DFT results

LiBeN (space group Pnma) | r2SCAN+rVV10 | volume 8.6 Å³/atom; vs measured: LiBeN (P21/c): volume = 8.58 Å³/atom (diffraction)
ZrCl3 (space group R-3c) | optB86b-vdW | energy of formation -1.96 eV/atom; vs measured: ZrCl3 (trigonal, P-3m1): formation enthalpy = -714.2 kJ/mol (298 K)
Pt2KS3 (space group R-3m, #166) | DFT-r2SCAN | theoretical band gap 1.42 eV
Hg2AgTe2I (space group Imm2, #44) | HSE06+D3 | volume 33.9 Å³/atom